We ran LDA on rock-salt ScN (Fm-3m) (+2.4% uniaxial strain along [110]) and found that its volume is 11.0 Å³ per atom. In the lab, unstrained ScN (Fm-3m) shows a volume of 11.39 Å³/atom (diffraction).
When L12 Pt3Pb is calculated with EAM (force field), the volume is 18.8 Å³ per atom. Experimentally, it has a volume of 16.71 Å³/atom (diffraction).